BiSbTe3, sheet, two layers, parallel, Te over Te / HSE06 hybrid DFT / computed min. direct gap: 1.112 eV
GeScSbSe4, nanosheet / DFT-LDA (remark: doubtful: it includes the strain energy of another functional's geometry) / enthalpy of formation: -0.4 eV/atom
Al3P2As (Cm) / MACE-MPA-0 (machine-learned potential) / mean atomic volume: 22 A^3/atom
ordered Mg0.5Cd0.5O (P-4m2) / SevenNet-0 (machine-learned potential) / VRH shear modulus G: 30.02 GPa / Young's modulus E in the Hill approximation: 82.03 GPa / single-crystal elastic constant C11: 155.8 GPa / single-crystal elastic constant C12: 56.15 GPa / single-crystal elastic constant C13: 92.73 GPa / single-crystal elastic constant C33: 125.5 GPa
WO2, nanosheet, bilayer, 0° twist, O at the hollow site / DFT-LDA / ionization potential (IP): 6.5 eV
Fe2CoAu (Pmmm) / DFT (PBE) / enthalpy of formation: 0.1 eV/atom
GaP / WC / computed band gap: 1.5 eV; vs observed: band gap = 2.25 eV (p-type)
Ti2W2CN (Imm2) / r2SCAN meta-GGA / mean atomic volume: 12 A^3/atom
Pd / RPBE / mean atomic volume: 16 A^3/atom; vs observed: volume = 14.71 Å³/atom (diffraction)
Co6NiPd (Pmm2), (1+1) SL / DFT (PBEsol) / average nearest-neighbor distance around Ni (CN = 12): 2.469 Å
HgGeN2 (P3m1) / DFT (PBE) (remark: doubtful) / electronic DOS in a window of about ±0.4 eV centered on the Fermi energy: 0.151 states/eV per atom
ZrHfTiPdSi4 (Pm), 2 + 2 superlattice / DFT (PBEsol) / density ρ: 7.017 g cm⁻³ / average nearest-neighbor distance: 2.513 Å / a: 5.103 Å / lattice parameter b: 3.723 Å / c: 13.37 Å / cell angle beta (conventional cell): 91.87 degrees